Simulation summary

| compound | space group | experiment | functional | result |
|---|---|---|---|---|
| MgB4 | Pnma | a = 5.464, b = 4.428, c = 7.472 Å (diffraction, on the paper's own axes) | rev-vdW-DF2 | cell parameter a 5.481 Å; b-axis length 4.392 Å; unit cell dimension c 7.397 Å |
| Cu2ZnGeSe4 | I-4 | a = 5.61 Å (X-ray diffraction) | optB88-vdW | cell parameter a 5.669 Å; unit cell dimension c 11.239 Å |
| Pb7Bi4Se13 | No. 12 | a = 13.991, b = 4.262, c = 23.432 Å (300 K, on the paper's own axes) | r²SCAN0 | cell parameter a 14.150 Å; b-axis length 4.238 Å; unit cell dimension c 23.886 Å; lattice angle β 96.79 degrees |
| LaOs2 | No. 194 | a = 5.419, c = 9.083 Å (MgZn2 type (C14)) | rVV10 | cell parameter a 5.436 Å; unit cell dimension c 9.383 Å |
| layered LiVO2 | R-3m | a = 2.841, c = 14.75 Å (layered) | r²SCAN+rVV10 | cell parameter a 2.881 Å; unit cell dimension c 14.511 Å |
| neodymium gallium oxide (NdGaO3) | No. 62 | a = 5.498 Å (295 K, X-ray Bond method, on the paper's own axes) | vdW-DF3-opt2 | cell parameter a 5.561 Å; b-axis length 7.744 Å; unit cell dimension c 5.438 Å |
| IrSn2 | No. 225 | a = 6.338 Å (fluorite type) | B3LYP | cell parameter a 6.447 Å |
| rubidium hexafluorozirconate (Rb2ZrF6) | No. 164 | a = 6.16, c = 4.82 Å (diffraction) | revTPSS | cell parameter a 6.219 Å; unit cell dimension c 4.892 Å |
| ThRh3 | Pm-3m | a = 4.139 Å (Cu3Au type) | DFT (r2SCAN) | cell parameter a 4.105 Å |
| sodium β-alumina (NaAl11O17) | No. 194 | a = 5.584, c = 22.45 Å (β-alumina) | revPBE+D3 | cell parameter a 5.619 Å; unit cell dimension c 22.637 Å |
| akimotoite (magnesium metasilicate) | No. 148 | a = 4.728, c = 13.559 Å (ilmenite type) | B3LYP | cell parameter a 4.751 Å; unit cell dimension c 13.643 Å |
| rock-salt KBr | Fm-3m | a = 6.601 Å (NaCl type, 298 K) | DFT (r2SCAN) | cell parameter a 6.609 Å |
| cobalt titanium trioxide (CoTiO3) | No. 148 | a = 5.066, c = 13.918 Å (ilmenite type, 298 K, X-ray diffraction) | PBE+U | cell parameter a 5.112 Å; unit cell dimension c 14.073 Å |
| fcc Ir | Fm-3m | a = 3.839 Å | OFR2 | cell parameter a 3.834 Å |
| SrCrO4 | P21/c | a = 7.065, b = 7.376, c = 6.741 Å (monazite-type, P21/n setting, powder XRD, on the paper's own axes) | optB86b-vdW | cell parameter a 6.727 Å; b-axis length 7.390 Å; unit cell dimension c 8.596 Å; lattice angle β 126.71 degrees |
| VAu2 | Cmcm | a = 8.482, b = 4.81, c = 4.684 Å (diffraction, on the paper's own axes) | DFT (LDA) | cell parameter a 8.300 Å; b-axis length 4.784 Å; unit cell dimension c 4.589 Å |
| caesium silver indium chloride double perovskite | - | a = 10.47 Å (cubic double perovskite (elpasolite), 300 K, powder XRD) | rev-vdW-DF2 | cell parameter a 10.478 Å |
| cobalt diphosphide (CoP2) | No. 14 | a = 5.55, b = 5.54, c = 5.61 Å (powder, on the paper's own axes) | RPBE | cell parameter a 5.573 Å; b-axis length 5.577 Å; unit cell dimension c 5.646 Å; lattice angle β 114.30 degrees |
| Heusler Pd2HfIn | - | a = 6.53 Å (polycrystal, powder XRD) | r²SCAN+D3 | cell parameter a 6.513 Å |
| Lu5Ge3 | No. 193 | a = 8.24, c = 6.17 Å (hexagonal) | optB86b-vdW | cell parameter a 8.228 Å; unit cell dimension c 6.147 Å |
| BiCu3O2(SeO3)2Cl | No. 59 | a = 6.354, b = 9.63, c = 7.22 Å (diffraction, on the paper's own axes) | r²SCAN+U+rVV10 | cell parameter a 6.304 Å; b-axis length 9.631 Å; unit cell dimension c 7.202 Å |
| B2 NiGa | Pm-3m | a = 2.886 Å (B2) | DFT (r2SCAN) | cell parameter a 2.878 Å |
| rock-salt TiN | Fm-3m | a = 4.23 Å | revPBE | cell parameter a 4.266 Å |
| TmZn | No. 221 | a = 3.516 Å (CsCl type, 298 K) | vdW-DF-cx | cell parameter a 3.467 Å |
| dioptase (CuSiO3·H2O) | - | a = 14.61, c = 7.8 Å (dioptase (phenacite type), 298 K, X-ray diffraction) | DFT-PBEsol | cell parameter a 14.571 Å; unit cell dimension c 7.732 Å |
| B1 potassium hydride | - | a = 5.71 Å (rock salt) | PBE+D3 | cell parameter a 5.585 Å |
| YbFe2O4 | No. 166 | a = 3.45 Å | optB88-vdW | cell parameter a 3.439 Å; unit cell dimension c 25.273 Å |
| rutile iron difluoride | - | a = 4.68, c = 3.28 Å (rutile type) | vdW-DF-cx | cell parameter a 4.658 Å; unit cell dimension c 3.330 Å |
| HfB2O5 | No. 14 | a = 4.385, b = 6.906, c = 8.976 Å (X-ray diffraction, on the paper's own axes) | r²SCAN+D3 | cell parameter a 4.373 Å; b-axis length 6.894 Å; unit cell dimension c 8.950 Å; lattice angle β 90.77 degrees |
| magnetite (triiron tetraoxide) | - | a = 8.39 Å (magnetite) | optB86b-vdW | cell parameter a 8.322 Å |
| B2 ScRu | Pm-3m | a = 3.203 Å (diffraction) | vdW-DF-cx | cell parameter a 3.171 Å |
| GdIn3 | No. 221 | a = 4.606 Å (powder, 297 K, X-ray diffraction) | r²SCAN+D4 | cell parameter a 4.613 Å |